Formula & Symmetry & Case & Functional & Remark & Result & observed \\
\hline
LiTa$_2$ & No. 11 & using the Ta$_2$Cu cell parameters & r²SCAN & - & ⟨d$_{NN}$⟩ 2.687 Å; mean Li-site bond distance (CN = 12) 2.846 Å & - \\
orthorhombic CZSiS & - & -1.5% equibiaxial strain in (001) & DD-RSH-CAM & - & calculated energy band gap 3.4 eV & unstrained Cu2ZnSiS4 (wurtz-stannite, Pmn21): band gap = 2.97 eV (300 K, indirect) \\
TlSiS$_3$ & No. 162 & +1.5% equibiaxial strain in (0001) & vdW-DF3-opt1 & - & minimum optical phonon frequency ω$_{min}$ at the Γ point (imaginary modes negative) 24.73 cm^-1 & - \\
InNaRb$_2$Cl$_6$ & No. 225 & - & HSE06 & - & onset energy of strong light absorption (abs. coeff. 10/μm) 5.889 eV; reflectance at 589 nm 6.140 %; 589 nm refractive index 1.659; extinction coefficient k at 589 nm 0.000; 193 nm refractive index 1.779; extinction coefficient k at 193 nm 0.246 & - \\
ordered InP$_{0.125}$As$_{0.875}$ & No. 160 & - & GGA-PBEsol & - & volume 28 Å³/atom & - \\
CdPb$_3$Te$_4$ & No. 47 & +1% equibiaxial strain in (001) & GGA-PBEsol & - & volume 32 Å³/atom & - \\
Hg$_2$Mg$_4$Se$_2$TeS$_3$ & No. 5 & - & r²SCAN & - & calculated direct gap E$_g$,dir 1.643 eV & - \\
CuPt-ordered GaAlAs2 & R3m & - & PET-MAD-S 1.6 (machine-learned potential) & - & relative energy vs. the P$\bar{4}$m2 polymorph -1.66 meV/atom & - \\
V$_2$PdO$_6$ & No. 12 & - & r²SCAN & - & minimum optical phonon frequency ω$_{min}$ at the Γ point (imaginary modes negative) 130.8 cm^-1 & - \\
BiAgBa & No. 194 & - & r²SCAN & without LO-TO splitting & ω$_{max}$(Γ) 122 cm^-1 & - \\
Mg2Cd3S3Te2 & R3m & - & HSE06 & - & cell parameter a 4.300 Å; cell length c 52.96 Å; D$_{calc}$ 4.331 g/cm^3; ⟨d$_{NN}$⟩ 2.572 Å; shortest bond length from S to its first coordination sphere 2.447 Å; maximum distance from S to its first-shell neighbors 2.598 Å & - \\
AlZnSbTe & No. 160 & - & r²SCAN & - & electron effective mass 0.14 m_e & - \\
L12 Pt3Ag & Pm-3m & -0.8% uniaxial strain along [001] & r²SCAN & without LO-TO splitting & ω$_{max}$(Γ) 200 cm^-1 & - \\
GaHgI$_4$ & No. 2 & - & r2SCAN+D3(BJ) & - & minimum optical phonon frequency ω$_{min}$ at the Γ point (imaginary modes negative) 14.33 cm^-1 & - \\
InRh & No. 166 & - & LDA & - & volume 16 Å³/atom & InRh (Pm-3m): volume = 16.32 Å³/atom (diffraction) \\
Sr2ThCu2S5 & C2/m & - & GGA-PBEsol & doubtful & static ε$_r$ 17 & - \\
AuNiPd$_4$ & No. 123 & - & r²SCAN & - & volume 15 Å³/atom & - \\
TaAlPb$_2$O$_6$ & No. 225 & - & HSE06 & - & calculated energy band gap 3.8 eV & - \\
ordered Ge$_{0.5}$Si$_{0.5}$O$_2$ & No. 65 & - & evGW0@r2SCAN & - & calculated direct gap E$_g$,dir 6.349 eV & - \\
In$_5$As$_3$S$_2$O & No. 25 & - & r²SCAN & doubtful: the cell and its end members may not have kept one structure & alloy formation enthalpy from the Pmm2 parent compounds In$_5$As$_3$S$_3$ and In$_5$As$_3$O$_3$ -8.284 meV/atom & - \\
BaNi2P2 & I4/mmm & +1.2% biaxial strain in the (001) plane & HSE12 & - & minimum optical phonon frequency ω$_{min}$ at the Γ point (imaginary modes negative) -75.57 cm^-1 & - \\
SiP & P63mc & - & r2SCAN+D3(BJ) & - & ΔH$_f$ 0.1 eV per atom & SiP (Cmc21): formation enthalpy = -62 kJ/mol, or -0.321 eV/atom (298 K, relative to white phosphorus) \\
RuTiK$_2$O$_6$ & No. 38 & - & r²SCAN & - & volume 14 Å³/atom & - \\
GaAl$_3$SiO$_8$ & No. 8 & - & r2SCAN+D3(BJ)-ATM & - & electron effective mass 0.39 m_e & - \\
CsSiS$_3$ & No. 2 & uniaxially strained by +0.75% along [100] & WC & - & calculated direct gap E$_g$,dir 2.436 eV & - \\
Ni$_8$CrV & No. 83 & +2.4% equibiaxial strain in (001) & GGA-PBEsol & without LO-TO splitting & ω$_{max}$(Γ) 275 cm^-1 & - \\
AgSrGe$_3$ & No. 107 & - & GGA-PBEsol & - & minimum optical phonon frequency ω$_{min}$ at the Γ point (imaginary modes negative) 71.72 cm^-1 & - \\
HfZrCo2Zn & Imm2 & +0.75% uniaxial strain along [010] & HSE12s & - & electronic density of states near the Fermi level (within about 0.2 eV) 0.564 states/eV per atom; energy difference ΔE with respect to the unstrained lattice 0.528 meV/atom; σ (uniaxial, tension positive) 1.529 GPa & - \\
In$_3$Gd$_2$La & No. 123 & - & PET-OMat-S (machine-learned potential) & doubtful: it relaxed to a cell whose proportions differ from the given one's by over 8%; without LO-TO splitting & ω$_{max}$(Γ) 117 cm^-1 & - \\
Ti2GeN & R-3m & - & vdW-DF3-opt2 & - & electronic density of states near the Fermi level (within about 0.2 eV) 0.632 states/eV per atom; average Fermi velocity 4.005 10⁵ m/s & - \\
InZrSc & No. 107 & - & r²SCAN & - & volume 23 Å³/atom & - \\
In$_3$PAs$_2$ & No. 139 & - & GGA-PBEsol & - & bulk modulus K 75 GPa & - \\